DFT results

HSE06+D3 gives V2GeC (P63/mmc) (remark: without LO-TO splitting) a maximum zone-center phonon frequency (no LO-TO splitting) of 711 cm⁻¹. vdW-DF-cx predicts that cubic ZnS (remark: without LO-TO splitting) has a maximum zone-center phonon frequency (no LO-TO splitting) of 276 cm⁻¹. Measurements on ZnS (F-43m) find a highest zone-centre phonon of 278 cm⁻¹ (at 16 K, by Raman scattering). r2SCAN0 gives perovskite CoRbF3 (remark: without LO-TO splitting) a maximum zone-center phonon frequency (no LO-TO splitting) of 401 cm⁻¹. Experiment gives it a highest zone-centre phonon of 372.6 cm⁻¹ (infrared reflectivity fit). r2SCAN predicts that NiWO4 (P2/c) (remark: without LO-TO splitting) has a maximum zone-center phonon frequency (no LO-TO splitting) of 874 cm⁻¹. In experiments on it, the highest zone-centre phonon is 892 cm⁻¹ (monoclinic wolframite, single crystal, 300 K, polarized Raman scattering). vdW-DF-cx predicts that Nb2CAs MAX phase (remark: without LO-TO splitting) has a maximum zone-center phonon frequency (no LO-TO splitting) of 625 cm⁻¹. LDA predicts that rock-salt TiN (Fm-3m) (remark: without LO-TO splitting) has a maximum zone-center phonon frequency (no LO-TO splitting) of 553 cm⁻¹. PET-MAD, harmonic, on a structure that the potential relaxed and DFT didn't predicts that CaO (remark: without LO-TO splitting) has a maximum zone-center phonon frequency (no LO-TO splitting) of 281 cm⁻¹. In the lab, it shows a highest zone-centre phonon of 311 cm⁻¹. LAK predicts that TlCl (Pm-3m) (remark: without LO-TO splitting) has a maximum zone-center phonon frequency (no LO-TO splitting) of 47 cm⁻¹. In experiments on it, the zone-centre TO phonon is 63.7 cm⁻¹ (table mostly at 300 K). r2SCAN+D4 gives B1 CaS (remark: without LO-TO splitting) a maximum zone-center phonon frequency (no LO-TO splitting) of 233 cm⁻¹. Measurements on CaS (Fm-3m) find a highest zone-centre phonon of 229 cm⁻¹ (single crystal, infrared reflection). r2SCAN+rVV10 predicts that rock salt NaI (remark: without LO-TO splitting) has a maximum zone-center phonon frequency (no LO-TO splitting) of 126 cm⁻¹. In experiments on NaI (Fm-3m), the highest zone-centre phonon is 115 cm⁻¹ (film, far-infrared transmission). PBE+D3 predicts that NaCl-type LiBr (remark: without LO-TO splitting) has a maximum zone-center phonon frequency (no LO-TO splitting) of 186 cm⁻¹. In experiments on LiBr (Fm-3m), the highest zone-centre phonon is 170 cm⁻¹ (film, far-infrared transmission). PET-OMAD, harmonic, on a structure that the potential relaxed and DFT didn't gives orthorhombic Sb2Se3 (Pnma) (remark: without LO-TO splitting) a maximum zone-center phonon frequency (no LO-TO splitting) of 211 cm⁻¹. When it is measured, the highest zone-centre phonon is 213 cm⁻¹ (at 300 K, by Raman spectroscopy, on a single crystal). optB86b-vdW gives Be (#194) (remark: without LO-TO splitting) a maximum zone-center phonon frequency (no LO-TO splitting) of 694 cm⁻¹. BLYP gives InTe-II (remark: without LO-TO splitting) a maximum zone-center phonon frequency (no LO-TO splitting) of 52 cm⁻¹. PBE predicts that stannite SnZnCu2Se4 (remark: without LO-TO splitting) has a maximum zone-center phonon frequency (no LO-TO splitting) of 213 cm⁻¹. When SnZnCu2Se4 (I-4) is measured, the highest zone-centre phonon is 236 cm⁻¹ (powder, Raman). r2SCAN+D3 predicts that Si (remark: without LO-TO splitting) has a maximum zone-center phonon frequency (no LO-TO splitting) of 524 cm⁻¹. Measurements on it find a highest zone-centre phonon of 519.5 cm⁻¹ (diamond, Raman). AM05 predicts that rhombohedral Sb2Te3 (remark: without LO-TO splitting) has a maximum zone-center phonon frequency (no LO-TO splitting) of 171 cm⁻¹. When it is measured, the highest zone-centre phonon is 165.3 cm⁻¹ (rhombohedral layered tetradymite type, single crystal, 300 K, Raman spectroscopy). vdW-DF2 predicts that m-GaTe (remark: without LO-TO splitting) has a maximum zone-center phonon frequency (no LO-TO splitting) of 241 cm⁻¹. Experimentally, it has a highest zone-centre phonon of 284 cm⁻¹ (Raman scattering). HSE06 predicts that greenockite (CdS) (remark: without LO-TO splitting) has a maximum zone-center phonon frequency (no LO-TO splitting) of 296 cm⁻¹. In the lab, CdS (F-43m) shows a highest zone-centre phonon of 246 cm⁻¹ (film, 4.1 nm, 100 K, in situ resonant Raman). PET-MAD, harmonic, on a structure that the potential relaxed and DFT didn't predicts that hcp Mg (P63/mmc) (remark: without LO-TO splitting) has a maximum zone-center phonon frequency (no LO-TO splitting) of 257 cm⁻¹. As measured, it has a highest zone-centre phonon of 7.23 THz (hcp, 290 K, Γ3+ mode, from force-constant fit to measured phonon data). PET-MAD, harmonic, on a structure that the potential relaxed and DFT didn't predicts that hcp Zn (remark: without LO-TO splitting) has a maximum zone-center phonon frequency (no LO-TO splitting) of 113 cm⁻¹. Measurements on it find a highest zone-centre phonon of 4.57 THz, or 152 cm⁻¹ (hcp, 80 K, Γ3+ mode). revPBE+D3 predicts that Co3O4 (#227) (remark: D3 may have made this false; without LO-TO splitting) has a maximum zone-center phonon frequency (no LO-TO splitting) of 637 cm⁻¹. In experiments on Co3O4 (Fd-3m), the highest zone-centre phonon is 691 cm⁻¹ (spinel, 312 K, A1g, Raman-active modes only). optB88-vdW predicts that GdK3F6 (#14) (remark: without LO-TO splitting) has a maximum zone-center phonon frequency (no LO-TO splitting) of 450 cm⁻¹. MS2 predicts that honeycomb IrNa2O3 (remark: without LO-TO splitting) has a maximum zone-center phonon frequency (no LO-TO splitting) of 571 cm⁻¹. B3LYP gives rock salt SnTe (#225) (remark: negative for an imaginary frequency, so the structure is unstable in this method; without LO-TO splitting) a maximum zone-center phonon frequency (no LO-TO splitting) of -79 cm⁻¹. Experimentally, it has a zone-centre TO phonon of 3.2 meV (rock salt, 4 K). rev-vdW-DF2 gives rutile SnO2 (#136) (remark: without LO-TO splitting) a maximum zone-center phonon frequency (no LO-TO splitting) of 723 cm⁻¹. As measured, it has a highest zone-centre phonon of 776 cm⁻¹ (rutile, single crystal, B2g, Raman). BEEF-vdW predicts that WZnO4 (#13) (remark: without LO-TO splitting) has a maximum zone-center phonon frequency (no LO-TO splitting) of 863 cm⁻¹. In the lab, it shows a highest zone-centre phonon of 906.9 cm⁻¹ (wolframite, highest Raman-active mode (Ag); infrared modes not listed, Raman spectroscopy). BLYP gives perovskite KCoF3 (Pm-3m) (remark: without LO-TO splitting) a maximum zone-center phonon frequency (no LO-TO splitting) of 365 cm⁻¹. In experiments on KCoF3 (Pm-3m), the highest zone-centre phonon is 422.9 cm⁻¹ (infrared reflectivity fit). PBEsol predicts that Sn4As3 (#166) (remark: without LO-TO splitting) has a maximum zone-center phonon frequency (no LO-TO splitting) of 165 cm⁻¹. In experiments on Sn4As3 (R3m), the highest zone-centre phonon is 178 cm⁻¹ (single crystal, polarized Raman). B3LYP predicts that spinel ZnGa2O4 (Fd-3m) (remark: without LO-TO splitting) has a maximum zone-center phonon frequency (no LO-TO splitting) of 698 cm⁻¹. Experiment gives it a highest zone-centre phonon of 714 cm⁻¹ (Raman). vdW-DF3-opt2 gives beta-MoAg2O4 (remark: without LO-TO splitting) a maximum zone-center phonon frequency (no LO-TO splitting) of 829 cm⁻¹. Experiment gives it a highest zone-centre phonon of 872 cm⁻¹ (powder, 295 K, micro-Raman). rVV10 predicts that rock-salt RbF (Fm-3m) (remark: without LO-TO splitting) has a maximum zone-center phonon frequency (no LO-TO splitting) of 165 cm⁻¹. Experimentally, it has a highest zone-centre phonon of 156 cm⁻¹ (far-infrared reflection).